LaAcO2Te (space group P3m1) by r²SCAN+rVV10 -> D_calc 7.40 g/cc, energy above the lowest-energy combination of other phases 129 meV per atom, cohesion energy 6.46 eV atom⁻¹
SrPo (space group Fm-3m) by r²SCAN+rVV10 -> V/N 40 A^3/atom; vs lab value: volume = 39.23 Å³/atom (diffraction)